{"compound": "SnO₂", "space_group": "Pnma", "method": "r²SCAN+D3(BJ)", "volume [Å³/atom]": 14, "observed": "SnO2 (P42/mnm): volume 11.97 Å³/atom (diffraction)"}
{"compound": "Mg₃CuZn₂CdSi₂", "space_group": "Amm2", "method": "r2SCAN", "volume [Å³/atom]": 17}